| compound | symmetry | case | theory | remark | ionization potential [eV] | experimental value |
|---|---|---|---|---|---|---|
| beta-GaSe | #194 | freestanding sheet, 4 layers | DFT-LDA | - | 5.4 | GaSe (P-6m2): ionisation energy = 5.4 eV (ultraviolet photoemission in ultrahigh vacuum) |
| cinnabar HgTe (101̄0) | - | 10.9 Å film | HSE06@PBE | - | 5.5 | HgTe (F-43m): ionisation energy = 5.5 eV (photoelectric threshold) |
| anatase-type ZrO₂ (110) | - | 7.1 Å film | DFT (PBEsol) | - | 5.9 | - |
| In₂CS (112̄0) | #160 | 5.8 Å film | DFT (PBE) | - | 4.8 | - |
| NiLiO₂ (100) | #12 | 4.7 Å film | DFT (PBEsol) | - | 6.7 | - |
| In3As2Sb | I-4m2 | (100) surface, 8.8 Å film | HSE06 hybrid DFT | - | 5.1 | - |
| 3C-SiC (110) | #216 | 4.6 Å film, hydrogen-capped | DFT (PBE) | - | 5.2 | - |
| Cd₂SSe (112̄0) | #156 | 8.6 Å film | DFT (PBE) | - | 6.0 | - |
| C (111) | #227 | 4.1 Å film, hydrogen-capped | PBE+D3(BJ) | - | 4.1 | - |
| Al₂PSb (112̄0) | #160 | 4.1 Å film | DFT (PBE) | - | 5.5 | - |
| GaInPSb (112̄0) | #160 | 6.4 Å film | DFT (PBEsol) | - | 4.9 | - |
| TiGeO₄ (010) | #65 | 13.0 Å film | DFT (PBE) | - | 7.7 | - |
| CaCl₂ (111) | #225 | 7.6 Å film | SCAN | - | 7.7 | - |
| SiSSe | P3m1 | sheet, 2 layers | r2SCAN+D3(BJ) | doubtful | 6.3 | - |
| In₂CuAgS₄ (100) | #82 | 14.0 Å film | r2SCAN meta-GGA | - | 5.2 | - |
| CuLuNI (112̄0) | #156 | 3.7 Å film | PBE+D3(BJ) | - | 4.0 | - |